zinc-blende gallium(III) antimonide in F-43m, #216
functional: revTPSS
V/N: 28.7 Å3/atom

orthorhombic SnGe2SiO8 in Imm2, #44
functional: DFT (LDA)
calculated direct band gap: 2.005 eV

orthorhombic MnTaZr in Imma, #74, biaxial ε∥ = -1%, (010) plane
functional: DFT-PBE
electronic DOS in a window of about ±0.2 eV centered on the Fermi energy: 0.795 states/eV per atom
total energy per atom referenced to zero strain: 3.167 meV/atom
average in-plane stress (tensile positive): -2.780 GPa

monoclinic LiNa5F6 in C2/m, #12, under uniaxial strain of -1.5% in the [100] direction, other dimensions fixed
functional: DFT-PBE
average nearest-neighbor distance ⟨dNN⟩: 2.244 Å
shortest F–neighbor distance in the first coordination shell: 2.164 Å
longest F–neighbour distance in the first coordination sphere: 2.371 Å

cubic CaY2Se4 in Fd-3m, #227
functional: DFT (r2SCAN)
calculated direct band gap: 2.549 eV

cubic NbN (niobium(III) nitride) in Fm-3m, #225
functional: optB88-vdW
B0: 306 GPa
lab value: bulk modulus = 292 GPa (single crystal, from measured single-crystal elastic constants)

TiGePTe2, 2D sheet, biaxial in-plane strain ε = -2%
functional: PBEsol+SOC
electronic DOS in a window of about ±0.2 eV centered on the Fermi energy: 0.500 states/eV per atom

NiCuAl2 in P4/mmm, +3.6% biaxial strain in the (001) plane
functional: DFT-PBE
lowest optical phonon frequency at Γ (imaginary shown as negative): 137.7 cm^-1

orthorhombic SiC (carborundum) in Pmm2, #25
functional: DFT-PBEsol
electronic DOS in a window of about ±0.2 eV centered on the Fermi energy: 0.146 states/eV per atom

In3GaTe4, sheet, on the lattice of In3GaSe4
functional: HSE06@PBE
calculated band gap Eg: 1.52 eV

Ir2Co3Al5 in P-6m2
functional: DFT-PBE
calculated band gap Eg: 0.00 eV

monoclinic NiCoPt2Si4 in Pm, #6
functional: DFT-PBEsol
heat of formation: -0.70 eV per atom

tetragonal CdF2 (cadmium difluoride) in P4_2/mnm, #136, biaxial ε∥ = -2.4%, (001) plane
functional: DFT-PBE
V/N: 15.6 Å3/atom
lab value: unstrained CdF2 (Fm-3m): volume = 13.03 Å³/atom (diffraction)

orthorhombic ZrTeO4F2 in Pmmm, #47
functional: DFT-PBE
heat of formation: -2.00 eV per atom

ZrS2 (zirconium disulphide), 2D sheet, uniaxial strain of +1.5% parallel to the shortest primitive vector, no Poisson relaxation
functional: PET-OMAD-S+D3(BJ) (machine-learned potential)
total energy per atom referenced to zero strain: 1.897 meV/atom
uniaxial membrane stress (negative in compression): 1.065 N/m

cubic BiSe (bismuth monoselenide) in Fm-3m, #225
functional: AM05
electronic DOS in a window of about ±0.2 eV centered on the Fermi energy: 0.717 states/eV per atom
mean Fermi speed: 9.930 10⁵ m/s

Ag2AlBC2 in P-6m2
functional: MACE-MPA-0 (machine-learned potential)
remark: doubtful: it relaxed to a cell whose proportions differ from the given one's by over 8%; without LO-TO splitting
highest phonon wavenumber at q = 0 (without LO–TO splitting): 936 cm^-1

rhombohedral AlGa in R-3m, #166, biaxial ε∥ = -1.5%, (10-10) plane
functional: DFT (LDA)
electronic DOS in a window of about ±0.2 eV centered on the Fermi energy: 0.373 states/eV per atom
average in-plane stress (tensile positive): -0.659 GPa

trigonal SbB2P3 in P3m1, #156
functional: PET-MAD-S 1.6 (machine-learned potential)
V/N: 16.0 Å3/atom

Ga2NP in P3m1
functional: DFT (LDA)
electronic DOS in a window of about ±0.2 eV centered on the Fermi energy: 0.083 states/eV per atom

orthorhombic Pb3CuO4 in Fmm2, #42, in the CuSn3O4 lattice
functional: rev-vdW-DF2
remark: doubtful
electron effective mass: 0.61 m_e

CdZnGa4O8 in F-43m
functional: DFT-PBEsol
G_Hill: 64.46 GPa
Hill Young's modulus EH: 172.6 GPa
elastic tensor component C11: 229.7 GPa
elastic tensor component C12: 152.2 GPa
elastic tensor component C44: 90.60 GPa

MoSSe, 2D sheet
functional: WC
calculated band gap Eg: 1.61 eV

tetragonal NbWSi4 in P4/mmm, #123
functional: DFT-PBE
electronic DOS in a window of about ±0.2 eV centered on the Fermi energy: 0.237 states/eV per atom

BiSb3S6, sheet, +0.5% uniaxial strain in its plane, at right angles to a shortest lattice vector
functional: GLLB-SC
calculated direct band gap: 2.955 eV

rock-salt caesium chloride in Fm-3m, #225, biaxial ε∥ = +1%, (001) plane
functional: GW (G0W0 from PBE)
calculated band gap Eg: 7.55 eV
lab value: unstrained CsCl (Pm-3m): band gap = 8.3 eV

monoclinic FeOsSb3As in Pm, #6, uniaxial [010] strain of +1.5%
functional: DFT-PBEsol
V/N: 19.4 Å3/atom

monoclinic SnZrP2I2 in Pm, #6
functional: PBE+D3(BJ)
remark: doubtful
electronic DOS in a window of about ±0.2 eV centered on the Fermi energy: 0.328 states/eV per atom

monoclinic HfGe2TiO8 in C2/m, #12
functional: GLLB-SC
calculated band gap Eg: 3.52 eV

vacancy-ordered double perovskite dicesium tin hexaiodide, -3% biaxial strain in (001), no Poisson relaxation
functional: HSE06+D3(BJ)
calculated band gap Eg: 0.42 eV

cubic MoCaO3, under an applied pressure of 3 GPa
functional: DFT-PBE
lowest optical phonon frequency at Γ (imaginary shown as negative): -56.70 cm^-1

LiCuO in I4/mmm, +3.38% shear strain between [110] and [001]
functional: PBEsol+D3(BJ)
electron effective mass: 0.57 m_e